Calculated properties

We ran SevenNet-l3i5 (machine-learned potential) on orthorhombic TiCrN₂ in Pmm2 (using the TiWN₂ cell parameters) (remark: without LO-TO splitting) and found that its highest zone-center phonon is 507 cm-1. When tetragonal Ba₃In₂O₆ in I4/mmm is calculated with DFT-PBEsol, the calculated smallest direct gap is 1.481 eV. When a two-dimensional (2D) nanosheet of Bi₂SbAsSe₃Te₃ is calculated with GLLB-SC, the calculated band gap is 1.3 eV. When SiO2 in Pccn (+1% biaxial strain in the (100) plane) is calculated with Vashishta (force field), the volume is 14 Å³/atom. In the lab, unstrained SiO2 (P3121) shows a volume of 12.56 Å³/atom (diffraction). When orthorhombic BaO₂ in Pnma (at 1.5 GPa) is calculated with HSE06@PBE, the calculated smallest direct gap is 5.326 eV. When trigonal Cd₄SSe₂Te in P3m1 is calculated with DFT (LDA), the calculated band gap is 0.0 eV. We ran DFT (LDA) on monoclinic RuIr₃O₈ in C2/m (under +3% shear between [001] and [100]) and found that its density of states within about 0.4 eV of the Fermi level is 0.454 states/eV per atom, its energy relative to the unstrained cell is 7.065 meV/atom and its shear stress is 7.376 GPa. We ran DFT-PBEsol on rhombohedral Ti₅CN₄ in R3̄m (ε_biax = +2% in the (0001) plane) and found that its volume is 10 Å³/atom.